NbNiCuAl (F-43m, #216) by LDA (remark: without LO-TO splitting) -> highest phonon wavenumber at q = 0 (without LO–TO splitting) 296 cm⁻¹
Hg2Cd2Se3Te (Pm, #6) by PBEsol (remark: without LO-TO splitting) -> highest phonon wavenumber at q = 0 (without LO–TO splitting) 186 cm⁻¹
manganese diantimonide (MnSb2) (I4/mcm, #140) by PBEsol (remark: without LO-TO splitting) -> highest phonon wavenumber at q = 0 (without LO–TO splitting) 199 cm⁻¹
Rb2PbCl6 (P-3m1) by HISS+SOC (remark: without LO-TO splitting) -> highest phonon wavenumber at q = 0 (without LO–TO splitting) 297 cm⁻¹
SrAuPdSi2 (I-4m2, #119) by PBEsol (remark: without LO-TO splitting) -> highest phonon wavenumber at q = 0 (without LO–TO splitting) 359 cm⁻¹
LaRu2B2 (Fddd, #70) by HSE06 (remark: without LO-TO splitting) -> highest phonon wavenumber at q = 0 (without LO–TO splitting) 746 cm⁻¹
CaCo3SnGe (P-6m2, #187), in the CaRh3SnGe lattice by r²SCAN (remark: doubtful; without LO-TO splitting) -> highest phonon wavenumber at q = 0 (without LO–TO splitting) 245 cm⁻¹
La3In2Ga (P-3m1, #164), under uniaxial strain of +0.75% in the [11-20] direction by PBEsol (remark: without LO-TO splitting) -> highest phonon wavenumber at q = 0 (without LO–TO splitting) 145 cm⁻¹
Ag2CuIn (P4/mmm) by LDA (remark: without LO-TO splitting) -> highest phonon wavenumber at q = 0 (without LO–TO splitting) 185 cm⁻¹
BaSrCaTeO6 (Cm, #8) by SevenNet-0 (machine-learned potential) (remark: without LO-TO splitting) -> highest phonon wavenumber at q = 0 (without LO–TO splitting) 702 cm⁻¹
TiIrAg2 (P4/mmm, #123) by PBEsol (remark: without LO-TO splitting) -> highest phonon wavenumber at q = 0 (without LO–TO splitting) 233 cm⁻¹
YPb2 (Cmcm, #63), biaxial ε∥ = -1.5%, (100) plane by PET-MAD-S 1.6 (machine-learned potential) (remark: without LO-TO splitting) -> highest phonon wavenumber at q = 0 (without LO–TO splitting) 148 cm⁻¹
TiNb2Mo3 (Cmm2), +3.6% biaxial strain in the (100) plane, other dimensions held by PBEsol (remark: without LO-TO splitting) -> highest phonon wavenumber at q = 0 (without LO–TO splitting) 218 cm⁻¹
Mg2Hg2SSe3 (P3m1, #156), biaxial ε∥ = -3%, (10-10) plane by r²SCAN (remark: without LO-TO splitting) -> highest phonon wavenumber at q = 0 (without LO–TO splitting) 357 cm⁻¹
Ti2S2SeTe (P3m1, #156) by rVV10 (remark: without LO-TO splitting) -> highest phonon wavenumber at q = 0 (without LO–TO splitting) 342 cm⁻¹
N (C2221) by MACE-MPA-0+D3(BJ) (machine-learned potential) (remark: without LO-TO splitting) -> highest phonon wavenumber at q = 0 (without LO–TO splitting) 2428 cm⁻¹; vs expt.: N2 (Pa-3): highest zone-centre phonon 2328 cm⁻¹ (Raman)
TiMn2Ga (Fm-3m), +1.2% biaxial strain in the (001) plane by PBEsol (remark: doubtful; without LO-TO splitting) -> highest phonon wavenumber at q = 0 (without LO–TO splitting) 288 cm⁻¹
burnt lime (CaO) (P6_3/mmc, #194), biaxial ε∥ = +0.75%, (0001) plane by PBEsol (remark: without LO-TO splitting) -> highest phonon wavenumber at q = 0 (without LO–TO splitting) 516 cm⁻¹; vs expt.: unstrained CaO (Fm-3m): highest zone-centre phonon 295 cm⁻¹ (infrared dielectric response)
Ba2CaLaSb2 (P-4m2, #115) by PBEsol (remark: without LO-TO splitting) -> highest phonon wavenumber at q = 0 (without LO–TO splitting) 165 cm⁻¹
WSi3C4 (Amm2, #38), biaxial ε∥ = -4.5%, (001) plane by r²SCAN (remark: without LO-TO splitting) -> highest phonon wavenumber at q = 0 (without LO–TO splitting) 898 cm⁻¹
BeZnSnSiP4 (I-4, #82), in the BeCdSnSiP4 lattice by PBEsol (remark: without LO-TO splitting) -> highest phonon wavenumber at q = 0 (without LO–TO splitting) 497 cm⁻¹
NaLiGeF6 (P312, #149) by PBEsol (remark: without LO-TO splitting) -> highest phonon wavenumber at q = 0 (without LO–TO splitting) 588 cm⁻¹
Pt4Zn6LiAu (I4/mmm, #139) by PBEsol (remark: without LO-TO splitting) -> highest phonon wavenumber at q = 0 (without LO–TO splitting) 355 cm⁻¹
FeCo3 (R-3m) by r²SCAN (remark: without LO-TO splitting) -> highest phonon wavenumber at q = 0 (without LO–TO splitting) 316 cm⁻¹